C16H6N4O4 (P21, #4), at p = 3 GPa; HSE06+D3(BJ) (remark: doubtful: the cell isn't fully relaxed); lowest optical phonon at the zone centre (negative if imaginary): 37.26 cm⁻¹
CsKTeF6 (P312); PBEsol+D3(BJ); energy of formation: -2.51 eV per atom
Ba2SiO4 (P21/m, #11), (100) plane strained biaxially by -3.6%; MACE-MPA-0+D3(BJ) (machine-learned potential); volume: 17.2 Å³ per atom [observed: unstrained Ba2SiO4 (Pnma): volume 15.84 Å³/atom (diffraction)]
BaPd2Cd (Pmmn); SevenNet-l3i5 (machine-learned potential); bulk modulus: 34 GPa